We ran r2SCAN+rVV10 on Nb₉AsO₂₅ [P4/n, no. 85] (-3% uniaxial strain along [110]) and found that its volume per atom is 13.2 A^3/atom.
When Ca₅Ga₄Sn [P4/mmm, no. 123] is calculated with PET-OMat-S (machine-learned potential) (remark: doubtful: it relaxed to a cell whose proportions differ from the given one's by over 8%), the volume per atom is 25.6 A^3/atom.
We ran DFT-PBEsol on Cu₃Ag [Pmm2, no. 25] and found that its volume per atom is 12.8 A^3/atom.
When Zr₂HfS₂Se₄ [P3m1, no. 156] (+1.5% biaxial strain in the (0001) plane) is calculated with r2SCAN+rVV10, the volume per atom is 25.1 A^3/atom.
We ran DFT-r2SCAN on Y₄BiTe₃ [Pmmm, no. 47] and found that its volume per atom is 29.9 A^3/atom.
When SrCaAu₂In₈ [Pmm2, no. 25] is calculated with DFT-r2SCAN, the volume per atom is 25.7 A^3/atom.
In the lab, unstrained Ca3SnO (Pm-3m) shows a volume of 22.59 Å³/atom (diffraction). When antiperovskite Ca₃SnO [Pm3̄m, no. 221] (-1.5% uniaxial strain along [111]) is calculated with DFT (LDA), the volume per atom is 20.7 A^3/atom.
We ran DFT-r2SCAN on Sc₂RePt₃Si₄ [P4̄m2, no. 115] and found that its volume per atom is 16.4 A^3/atom.
We ran DFT-PBEsol on In₂PAs [P3m1, no. 156] and found that its volume per atom is 26.8 A^3/atom.
Measurements on K5AuAs2 (P63/mmc) find a volume of 34.15 Å³/atom (diffraction). We ran DFT-HSE06 on K5AuAs2 [R-3m] and found that its volume per atom is 32.5 A^3/atom.
We ran DFT-PBEsol on TaNbN2 [Imm2] (-3% biaxial strain in the (001) plane) and found that its volume per atom is 10.2 A^3/atom.
When PtCu2Al3 [P-3m1] is calculated with DFT (LDA), the volume per atom is 13.1 A^3/atom.
When Cr₃Pd [Pm3̄n, no. 223] is calculated with PET-OMat-S (machine-learned potential), the volume per atom is 13.3 A^3/atom.
When Na4GaI5 [C2/m] is calculated with PET-OMat-S (machine-learned potential), the volume per atom is 35.4 A^3/atom.
As measured, C10H6Cl2N2S2 (P-1) has a volume of 12.72 Å³/atom (153 K, diffraction). When C₁₀H₆Cl₂N₂S₂ [P1̄, no. 2] is calculated with r2SCAN+D3(BJ), the volume per atom is 12.3 A^3/atom.
When NaO₂I [C2/c, no. 15] is calculated with DFT-r2SCAN, the volume per atom is 16.5 A^3/atom.
When Ga₄N₂AsSb [Pmm2, no. 25] is calculated with TM (remark: doubtful: the cell isn't fully relaxed), the volume per atom is 17.8 A^3/atom.
Experiment gives TiTe (P63/mmc) a volume of 20.34 Å³/atom (diffraction). When NiAs-type TiTe [P6₃/mmc, no. 194] is calculated with DFT (LDA), the volume per atom is 19.7 A^3/atom.
When Fe₇Ni [Fm3̄m, no. 225] is calculated with DFT-r2SCAN (remark: not the ground state), the volume per atom is 11.9 A^3/atom.
When AuHg2AlSe4 [I-42m] is calculated with DFT-r2SCAN, the volume per atom is 26.8 A^3/atom.
When Cd7STe6 [R3m] (-0.5% biaxial strain in the (0001) plane) is calculated with Stillinger-Weber (force field), the volume per atom is 32.4 A^3/atom.
When Ti₂RuNiBi₂ [I4̄2d, no. 122] (+0.8% biaxial strain in the (001) plane) is calculated with DFT-PBEsol, the volume per atom is 19.1 A^3/atom.
We ran DFT-r2SCAN on Ta₃Ni₄ [I4/mmm, no. 139] (-1% uniaxial strain along [100]) and found that its volume per atom is 13.7 A^3/atom.
We ran PET-MAD-S 1.6 (machine-learned potential) on Ga₇Bi₃As₂Sb₂ [R3m, no. 160] and found that its volume per atom is 28.5 A^3/atom.